First-principles data

V8Au (space group I4/mmm), (110) surface, 18.8 Å film
functional: r2SCAN+SOC
remark: doubtful: it includes the strain energy of another functional's geometry
surface energy: 3.2 J/m2

Sr$_2$SnI$_6$ (space group R$\bar{3}$m), In replacing Sn, 1 in 4
functional: r2SCAN+D3(BJ)
remark: doubtful: the moment doesn't fit the electron count, so bands are partly filled on this k-mesh
net spin moment of the cell: 0.778 μB
largest spin moment on one atom: 0.281 μB

Ti$_2$HfCN$_2$ (space group P$\bar{3}$m1), Zr replacing Hf, 25% Zr
functional: hybrid DFT (HSE06)
density of states within about 0.4 eV of the Fermi level: 0.263 states/eV per atom

Cs$_2$SnHg$_2$Te$_4$ (space group C2/m)
functional: hybrid DFT (HSE06)
calculated band gap: 0.8 eV

L12 TaIr$_3$ (space group Pm$\bar{3}$m), Fe replacing Ir, 1 in 24
functional: rev-vdW-DF2
remark: doubtful: it includes the strain energy of another functional's geometry
substitution energy: 0.8 eV

HfTaFe$_4$ (space group F$\bar{4}$3m), Zn replacing Fe, 1 in 16
functional: DFT (r2SCAN)
lattice constant a: 6.943 Å
mean distance from the doped site to its 6 nearest neighbours: 2.500 Å
change in volume per atom: 0.462 %

In2GaN3 (space group P-3m1), (10-10) surface, 11.1 Å film
functional: DFT (r2SCAN)
work function: 5.2 eV

Ga4Al4NP7 (space group Cm), neutral O interstitial, 32-atom cell
functional: DFT (r2SCAN)
largest shift of a host atom: 0.545 Å

L12 TaCo$_3$ (space group Pm$\bar{3}$m), Sn replacing Ta, 1 in 8
functional: DFT (r2SCAN)
substitution energy: 1.8 eV

TaW (space group P-1), (010) surface, 10.5 Å film
functional: DFT (PBEsol)
surface energy: 3.5 J/m2

Al2Ge2O7 (space group P21/c), (010) surface, 9.6 Å film
functional: DFT (LDA)
remark: doubtful: it includes the strain energy of another functional's geometry
surface energy: 1.3 J/m2

Na$_4$SnSe$_4$ (space group P$\bar{4}$2$_1$c), (101) surface plane, 10.8 Å film
functional: vdW-DF3-opt1
ionization energy: 4.9 eV

NbW$_2$S$_3$TeSe$_2$ (space group Cm)
functional: r2SCAN+D3(BJ)
mean distance from Te to its 3 nearest neighbours: 2.737 Å
mean distance from Se to its 3 nearest neighbours: 2.561 Å

Sr$_5$MgSn$_2$O (space group Cm)
functional: DFT (PBEsol)
energy of formation: -1.0 eV/atom

Ba$_2$PbB$_6$O$_{12}$ (space group R$\bar{3}$), neutral vacancy on the O sublattice (next to 2 B), 42-atom cell
functional: hybrid DFT (HSE06)
calculated widest gap near the Fermi level: 4.727 eV
calculated gap between filled and empty levels: 4.727 eV

YAu$_8$Al$_2$ (space group C2/m), (110) surface plane, 12.1 Å film
functional: SG4
remark: doubtful: it includes the strain energy of another functional's geometry
surface energy: 1.4 J/m2

ZrPo (space group P63/mmc)
functional: BEEF-vdW
remark: doubtful
mean Fermi velocity: 3.334 10⁵ m/s

NbPt (space group P4/mmm), neutral interstitial O, 32-atom cell
functional: BEEF-vdW
density of states within about 0.4 eV of the Fermi level: 0.653 states/eV per atom

RbAgO$_2$ (space group C2/c), P replacing O, 1 in 16
functional: DFT (PBEsol)
net spin moment of the cell: 1 μB
largest spin moment on one atom: 0.423 μB

AgCuHgGeS$_4$ (space group I$\bar{4}$), Pt replacing Cu, 1 in 4
functional: MACE-MPA-0 (machine-learned potential)
substitution energy: 1.1 eV

TiGeO$_4$ (space group Pmmm)
functional: GW (G₀W₀@r2SCAN)
calculated widest gap near the Fermi level: 3.307 eV
calculated gap between filled and empty levels: 3.307 eV

Sc$_4$C$_3$ (space group I$\bar{4}$3d)
functional: hybrid DFT (HSE06)
lattice constant a: 7.194 Å
density: 3.850 g/cm³
mean distance to the nearest neighbour: 2.245 Å
mean distance from Sc to its 3 nearest neighbours: 2.245 Å
lab value: a = 7.207 Å

Ca$_2$PtGe$_2$ (space group C2/m), Sb replacing Ge (4-fold site), 1 in 12
functional: DFT (r2SCAN)
substitution energy: -0.2 eV

CsVS$_3$, (100)-cut slab, about 10 Å thick (on the ordered crystal's own axes), with O for the outermost S
functional: MS1
net moment: 0.1 μB/atom